Simulation summary

Compound  Space group  Theory  Enthalpy of formation [eV/atom]  measured
orthorhombic CsAgAuTaTe4  Ama2  DFT (r2SCAN)  -0.56  -
rhombohedral Cs6Si43H6  R32  DFT (r2SCAN)  0.03  -
orthorhombic HfO2  Pnma  PBE0  -3.54  HfO2 (phase not stated): formation enthalpy = -271 kcal/mol, or -3.92 eV/atom (298 K)
orthorhombic Zr2NbBeB5  Amm2  DFT (r2SCAN)  -0.91  -
HfRu2Ir2Ga2Al  R3m  r²SCAN+rVV10  -0.76  -
half-Heusler ZrRuTe  -  DFT (r2SCAN)  -0.83  -
orthorhombic Sc3ZrN4  Cmmm  DFT (r2SCAN)  -2.17  -
scheelite-type LuVO4  I41/a  r²SCAN+U  -3.16  -
tetragonal W2CuAl4Si  P-4m2  DFT (r2SCAN)  -0.14  -
CrB-type HfAl  Cmcm  DFT (r2SCAN)  -0.45  formation enthalpy = -79.79 kJ/mol, or -0.4135 eV/atom (direct synthesis calorimetry)
trigonal PbBi4Se  P3m1  r²SCAN+rVV10  -0.16  -
orthorhombic GeTe  Cmc21  r²SCAN+rVV10  -0.01  GeTe (R3m): formation enthalpy = -7.8 kcal/mol (298 K)